Calculated properties

| Crystal | Space group | Case | Theory | Result | expt. |
|---|---|---|---|---|---|
| Na3B2V3O12 | P31m | - | PBE+U | lattice constant a 8.264 Å; lattice constant c 4.858 Å | - |
| C14 Laves phase TiFe2 | P63/mmc | -4.5% biaxial strain in the (0001) plane | PBEsol | lattice constant a 4.447 Å; lattice constant c 7.955 Å; density 7.778 g/cm³; mean distance to the nearest neighbour 2.362 Å; shortest distance from Ti to its first shell of neighbours 2.626 Å; longest distance from Ti to its first shell of neighbours 2.873 Å | TiFe2 (P63/mmc): a = 4.793, c = 7.81 Å (powder, energy-dispersive XRD at zero pressure) |
| HfSnP2Cl2 | Pm | keeping the HfSnP2Br2 lattice | PBE+D3(BJ) | theoretical band gap 0.00 eV | - |
| NiCu2Al6 | P-3m1 | - | PET-OMat-S (machine-learned potential) | bulk modulus 96 GPa | - |